First-principles data

Calculations on κ-Co3AlC (space group Pm-3m, No. 221) with r²SCAN yield a heat of formation of -0.10 eV atom⁻¹.
With GGA-PBE, we obtain for the (110) AgAuCd2 surface (space group Fm-3m, No. 225) a specific surface energy of 0.64 J/m².
With r2SCAN+rVV10, we obtain for BaLuInTe4 (space group Pnma, No. 62) a heat of formation of -1.31 eV atom⁻¹.
With r²SCAN, we obtain for the (201) orthorhombic Ni2Ge surface (no spin) a WF of 4.80 eV.
With GGA-PBE, we obtain for the (130) surface of C49 TiSi2 (space group Cmcm) a specific surface energy of 1.64 J/m².
When Nb5Si3 (I4/mcm) is measured, the formation enthalpy is -116 kcal/mol, or -0.6288 eV/atom (298 K). Calculations on Nb5Si3 (space group I4/mcm, No. 140) with r²SCAN yield a heat of formation of -0.69 eV atom⁻¹.
Calculations on Ti5(CN2)HeN5 (space group P4/mmm) (no spin) with r²SCAN yield a volume of 9.6 Å^3/atom.
Calculations on the (001) surface of Pt2AuGa (space group P4/mmm) with r²SCAN yield a specific surface energy of 1.28 J/m².
Calculations on GaAs: GaAs with 1 Te added and 3 As removed, in charge state −1, structure d52287 with our DFT code (PBEsol) yield a net change in energy since the start of -0.52 eV.
With VASP (PBEsol with hybrid band edges), we obtain for Ge–35% Si alloy with B and Sn concentrations of 10^20.35 and 10^20 cm⁻³ respectively, grown at 900 °C and a hydrogen partial pressure of 10^0 bar a log10 of the p-type carrier density in 1/cm³ of 20.35, an acceptor level above the valence band maximum of 0.0141 eV and a supersaturation Δμ of 0.527 eV.
With r2SCAN+rVV10, with faces that PET-OMat relaxed and DFT didn't, we obtain for Na2BaSnTe4 (space group I-42m, No. 121) (face: (0 0 1)) a formation energy of a 5 nm nanoparticle (slabs relaxed with an MLIP only) of -0.999 eV atom⁻¹.
In experiments on ScNbO4 (P2/c), the band gap is 4.8 eV (monoclinic wolframite-type, powder, UV-vis diffuse reflectance). Calculations on monoclinic wolframite ScNbO4 with r²SCAN yield a calculated direct gap Eg^dir of 4.02 eV.